Simulation summary

| formula | symmetry | system | observed | functional | remark | result |
|---|---|---|---|---|---|---|
| cubic RbFeF3 | Pm-3m, No. 221 | - | a = 4.174 Å (perovskite) | r2SCAN | not the ground state | volumetric mass density 4.602 g cm⁻³; average nearest-neighbor distance ⟨dNN⟩ 2.248 Å; lattice parameter a 4.152 Å; average distance from the Fe site to its 6 nearest neighbors 2.076 Å |
| orthorhombic MnFe4Co2 | Fmm2, No. 42 | - | - | PBE | - | DOS within ~0.2 eV of EF 0.975 states/eV per atom; spin polarization near the Fermi level -3.62 %; maximum spin magnetic moment on a single atom 2.655 Bohr magnetons |
| B2 RuAl | - | pressurized to 4 GPa | RuAl (Pm-3m) at ambient pressure: a = 2.992 Å (diffraction); RuAl (CsCl type (B2), Pm-3m) at ambient pressure: density = 7.87 g/cm³ (theoretical density) | r2SCAN | - | lattice parameter a 2.966 Å; volumetric mass density 8.152 g cm⁻³; average nearest-neighbor distance ⟨dNN⟩ 2.568 Å; d_min(Al–first shell) 2.568 Å; longest center-to-vertex distance in the Al coordination polyhedron 2.568 Å; volume strain εV -1.718 % |
| monoclinic Hf2TiS6 | C2/m, No. 12 | - | - | PBE+D3(BJ) | - | volume 20.4 A^3/atom |
| hexagonal AlTiGeN | P-6m2, No. 187 | pressurized to 1.5 GPa | - | rev-vdW-DF2 | - | lattice parameter a 3.067 Å; lattice parameter c 15.60 Å; volumetric mass density 4.220 g cm⁻³; average nearest-neighbor distance ⟨dNN⟩ 2.353 Å |
| monoclinic CdZnW2O8 | P2, No. 3 | -3% uniaxial strain parallel to [010] | - | LDA | - | longest center-to-vertex distance in the Zn coordination polyhedron 2.174 Å; average transverse strain 1.010 % |
| Zn2SnSiO6 | R3 | +2.4% biaxial strain in the (0001) plane | - | GW (G0W0 from PBEsol) | - | calculated min. direct gap 3.845 eV |
| dolomite-type MgCdC2O6 | R-3, No. 148 | [1-100], [0001] shear strain component = +3.6% | - | HSE06@PBE | - | calculated band-gap energy 5.34 eV |
| monoclinic InAuS3 | C2/c, No. 15 | ε_biax = -1.2% in the (100) plane | - | HSE06@PBE | - | calculated min. direct gap 1.415 eV |
| orthorhombic Sn2GeSiN4 | Pmc21, No. 26 | - | - | optB88-vdW | doubtful: it includes the strain energy of another functional's geometry | formation energy from the elements -0.23 eV atom⁻¹ |
| rhombohedral SbBP2 | R3m, No. 160 | - | - | PET-OMat-S (machine-learned potential) | - | softest optical mode frequency at q = 0 (negative if unstable) 89.09 cm⁻¹ |
| orthorhombic H2HgGeO4 | Pmc21, No. 26 | - | - | r2SCAN | - | volume 9.8 A^3/atom |
| wurtzite BP | - | pressurized to 2.5 GPa | BP (F-43m): smallest direct gap = 4.25 eV (film, photo- and electroreflectance) | HSE06@PBE | - | calculated min. direct gap 3.607 eV |
| rhombohedral ordered Mg0.6Zn0.4O | R-3m, No. 166 | uniaxial strain ∥ [0001]: +3%, transverse dimensions constant | - | LDA | - | calculated min. direct gap 1.826 eV |
| SiO2 | P6322 | - | SiO2 (P3121): volume = 12.56 Å³/atom (diffraction) | BKS (force field) | - | volume 16.9 A^3/atom |
| cubic MoRu2Al | Fm-3m, No. 225 | - | - | r2SCAN+rVV10 | - | calculated band-gap energy 0.00 eV |
| trigonal Ga2B4N5As | P3m1, No. 156 | - | - | PBE+D3(BJ) | doubtful: the k-mesh, or the interpolation on it, may be too coarse | DOS within ~0.4 eV of EF 0.185 states/eV per atom |
| trigonal GeBi3SbSe7 | P3m1, No. 156 | - | - | rVV10 | without LO-TO splitting | highest Γ-point phonon frequency 184 cm⁻¹ |
| trigonal ordered CdSe0.25Te0.75 | P3m1, No. 156 | - | - | r2SCAN | - | volume 33.6 A^3/atom |
| monoclinic BaSO3 | P21/m, No. 11 | - | formation enthalpy = -282.6 kcal/mol, or -2.451 eV/atom (298 K) | r2SCAN | - | formation energy from the elements -2.37 eV atom⁻¹ |
| CrB-type YbSi | - | - | - | r2SCAN+D4 | - | DOS within ~0.2 eV of EF 0.354 states/eV per atom; average band velocity magnitude at EF 4.348 10⁵ m/s |
| α-Si3N4 | P31c | +1.5% biaxial strain in the (0001) plane | unstrained Si3N4 (P31c): optical gap = 5.6 eV (powder, diffuse reflectance edge) | HSE06@PBE | - | calculated min. direct gap 5.881 eV |
| rhombohedral Zr3Ge3N8 | R3, No. 146 | - | - | PBEsol | doubtful | directional harmonic mean hole mass ⟨1/mh*⟩⁻¹ 2.506 m_e |
| monoclinic MgSn5O6 | Cm, No. 8 | +2.4% uniaxial strain parallel to [010] | - | PBE | - | volume 19.1 A^3/atom |